First-principles data

Compound	Space group	System	Functional	Remark	Result	measured
ilmenite CdSnO3	R-3	+2% uniaxial strain along [11-20], other dimensions held	hybrid DFT (HSE06)	-	calculated smallest direct gap 2.757 eV; strain energy 4.345 meV per atom; axial stress under uniaxial loading (tensile positive) 5.318 GPa	unstrained CdSnO3 (ilmenite, R-3): band gap 3.07 eV
orthorhombic Ga₄BSbAs₄	Imm2, No. 44	-	SCAN+rVV10	doubtful: the gap is so narrow that the bands may be crossed or inverted	calculated smallest direct gap 0.069 eV	-
monoclinic InAl₅As₅Sb	Cm, No. 8	-	PBEsol+D3	-	calculated smallest direct gap 1.068 eV	-
tetragonal Li₃VO₄	I4/mmm, No. 139	-	DFT (PBEsol)	doubtful: the gap is so narrow that the bands may be crossed or inverted	calculated smallest direct gap 0.015 eV	Li3VO4 (Pmn21): optical gap 3.87 eV (single crystal, UV-visible transmission edge)
MgZn3SeTe3	P3m1	-	AK13	-	calculated smallest direct gap 1.844 eV	-
Hf₃TiS₈	-	free-standing 2D crystal, with the lattice vectors of Hf₃TiSe₈	hybrid DFT (HSE06)	-	calculated smallest direct gap 1.830 eV	-
orthorhombic YScO₃	Pnma, No. 62	uniaxial [001] strain of -3%	hybrid DFT (HSE06)	-	calculated smallest direct gap 6.397 eV; median ħω of optical transitions 10.36 eV	-
YScSe2O6F2	Pm	-	DFT (PBEsol)	-	calculated smallest direct gap 3.678 eV	-